Computed values

formula; space group; case; theory; remark; volume [Å³/atom]; experimental value
Ti4IrAg; P4/mmm; at 8 GPa; vdW-DF3-opt2; -; 15.3; -
Zr₂AgAuZn₂; P6̄m2; -; hybrid DFT (HSE06); -; 17.8; -
Li₅AgCu₄; Cmmm; -; HISS; -; 14.5; -
InAl₄SbAs₄; Imm2; +1% biaxial strain parallel to (001); DFT (r2SCAN); -; 25.4; -
MoRh₂Zn; Pmmm; -; DFT (r2SCAN); -; 14.1; -
Ag₂AuTlTiS₄; P4̄2m; -; HSE12; -; 26.1; -
Sc₆SnSiO₂; Fm3̄m; -; DFT (PBEsol); -; 16.3; -
LuGeS; P4/nmm; -; DFT (PBEsol); -; 19.0; -
ordered Sn₀.₅Ge₀.₅; R3̄m; -; DFT-LDA; -; 28.6; -
Ga3Al2Bi3Sb2; C2; -; CAM-B3LYP; -; 30.4; -
TiV2CN2; Cm; -; DFT (PBEsol); -; 9.0; -
RbAg2YCl6; R-3; -; hybrid DFT (HSE06); -; 32.5; -
In₂Al₂PSbAs₂; Pm; -; DFT (PBEsol); -; 26.2; -
Cu2SnSiO6; Pmm2; -; HSE06+D3(BJ); not the ground state; 11.7; -
ordered InP₀.₂₅Sb₀.₇₅; P3m1; -; DFT-LDA; -; 31.4; -
LaAgOSe; P4/nmm; uniaxial [001] strain of +2%; r²SCAN+D3(BJ)-ATM; -; 20.0; -
L21 VFe₂Si; -; external pressure of 7.5 GPa; DFT (r2SCAN); -; 10.6; VFe2Si (Fm-3m) at ambient pressure: volume 11.15 Å³/atom (diffraction)
AuAg₃; I4/mmm; -1% biaxial strain parallel to (001); EAM (force field); -; 16.7; -
C40 vanadium disilicide; P6₂22; +2% biaxial strain parallel to (112̄0); DFT (r2SCAN); -; 12.9; unstrained VSi2 (P6422): volume 12.82 Å³/atom (diffraction)
WSi₃C₄; Amm2; -; MACE-MPA-0 (machine-learned potential); -; 11.2; -
Cs₂CaS₂; Ibam; -; OFR2; -; 36.5; -
ZrNb3C3; R3m; -; DFT (r2SCAN); -; 13.0; -
MgCdGe₂P₄; I4̄; -; DFT (PBEsol); -; 22.0; -
AcSCl; F4̄3m; +0.5% biaxial strain parallel to (111); BEEF-vdW; -; 29.9; -
KYS₂; P3̄m1; -; SCAN; -; 26.0; KYS2 (R-3m): volume 25.54 Å³/atom (293 K, diffraction)
Nb; Im-3m; +0.75% uniaxial strain along [001]; BLYP; -; 18.8; unstrained Nb (Im-3m): volume 18.07 Å³/atom (diffraction)
Ca₂PtGaO₆; R3̄; external pressure of 16 GPa; MACE-MPA-0 (machine-learned potential); -; 10.8; -
PdCu₄Sb; F4̄3m; -; hybrid DFT (HSE06); -; 14.1; -
Sr₂NiAuP₂; P6̄m2; -; WC; -; 21.3; -
Pb₅SnTe₆; C2/m; -; GFN1-xTB (tight binding); -; 29.2; -
GeSi3; P-6m2; -2% biaxial strain in the (0001) plane; PET-MAD-S 1.6 (machine-learned potential); -; 20.1; -
MnCu4In; F-43m; +1% uniaxial strain along [110]; PET-OMat-S (machine-learned potential); -; 14.2; -